Calculated properties

PBEsol predicts that tetragonal GaCoFeGe (P4/nmm) (1/1 superlattice) has an average volume per atom of 11.7 Å^3/atom.
rVV10 gives 6R-TaS2 an average volume per atom of 19.9 Å^3/atom. Experiment gives TaS2 (Fmm2) a volume of 35.06 Å³/atom (diffraction).
PBEsol predicts that SrIrRhB2 (F222) (1 + 1 superlattice) has an average volume per atom of 15.0 Å^3/atom.
r2SCAN gives monoclinic PtNiLa2Ge4 (C2/m) (2/2 superlattice) an average volume per atom of 20.3 Å^3/atom.
r2SCAN predicts that tetragonal Ni2Cu2RhTi (P-4m2) (2/2 superlattice) has an average volume per atom of 12.1 Å^3/atom.
PBEsol gives Ca6SnGeO2 (Pmma) (2 + 2 superlattice) an average volume per atom of 21.2 Å^3/atom.
PBEsol gives orthorhombic NiCoRh6 (Pmma) (2/2 superlattice) an average volume per atom of 12.9 Å^3/atom.
r2SCAN predicts that monoclinic BaSb2 (P2_1/m) has an average volume per atom of 36.2 Å^3/atom.
MACE-MPA-0 (machine-learned potential) predicts that trigonal AgPt2 (P-3m1) has an average volume per atom of 16.2 Å^3/atom.
PET-MAD-S 1.6 (machine-learned potential) predicts that hexagonal InSb2 (P6/mmm) has an average volume per atom of 27.4 Å^3/atom.
PBEsol gives tetragonal GaInZnCu4Mn (P4/mmm) (1/1 superlattice) an average volume per atom of 13.4 Å^3/atom.
PBEsol gives hexagonal Ni2Co3Y (P6/mmm) an average volume per atom of 13.1 Å^3/atom.
PBEsol predicts that tetragonal ZnBaSbF (P4/nmm) has an average volume per atom of 23.4 Å^3/atom. Experimentally, it has a volume of 24.08 Å³/atom (293 K, diffraction).
PET-OMat-S (machine-learned potential) predicts that rhombohedral V2SiGeO4 (R-3m) (2/2 superlattice) has an average volume per atom of 12.3 Å^3/atom.
EAM (force field) gives TaTiW2 (Pmma) (2 + 2 superlattice) an average volume per atom of 16.7 Å^3/atom.
rev-vdW-DF2 gives rhombohedral GaAlB2N3Sb (R3m) (2/2 superlattice) an average volume per atom of 11.5 Å^3/atom.